DFT results

compound; symmetry; case; method; remark; result; measured
Cd2AsI; R3m; on the lattice of Cd2AsBr; optB88-vdW; -; "elastic stiffness constant C44 7.75 GPa; Poisson's ratio (Hill) 0.353"; -
KNbSe3; R3m; -; WC; -; calculated lowest direct band-gap energy E_dir 0.639 eV; -
cubic LiAg7; Fm-3m, #225; -; PBEsol; -; lowest zone-center optical phonon frequency (negative if imaginary) 66.46 1/cm; -
monoclinic MnMoSi2; P21, #4; at the lattice parameters of MnMoGe2; PBE; -; "density of states within about 0.2 eV of the Fermi energy 0.601 states/eV per atom; spin polarization ratio near the Fermi energy -4.16 %; highest spin moment of any atom 2.420 μB"; -
zinc-blende silicon carbide; -; +3% [110] uniaxial strain; Vashishta (force field); -; "strain energy 9.152 meV/atom; uniaxial tensile stress (negative in compression) 9.273 GPa"; -
monoclinic GeSiN2O; Cc, #9; -; GLLB-SC; doubtful; orientationally averaged effective hole mass (harmonic average) 2.586 m₀; -
hexagonal beryllium (Be); P63/mmc, #194; -; WC; -; density of states within about 0.2 eV of the Fermi energy 0.056 states/eV per atom; -
pre-perovskite lead titanate; I4/m, #87; +1.5% (001) biaxial strain; PBEsol; -; "a 12.57 angstrom; lattice parameter c 3.749 angstrom; crystal density 6.801 g cm⁻³; mean nearest-neighbor separation 1.917 angstrom; shortest Ti–neighbor distance in the first coordination shell 1.776 angstrom; longest Ti–neighbour distance in the first coordination sphere 1.942 angstrom"; "unstrained PbTiO3 (macedonite, tetragonal perovskite, P4mm): density = 7.82 g/cm³; unstrained PbTiO3 (I4/m): a = 12.385, c = 3.82 Å (293 K, diffraction)"